How well do first-principles methods describe Na2C6O4Br2·4H2O (P-1)?

### Volume
| source | value | notes |
|---|---|---|
| r²SCAN+rVV10 | 10.98 Å³/atom | calculated |
| expt. | 11.65 Å³/atom | 293 K, diffraction |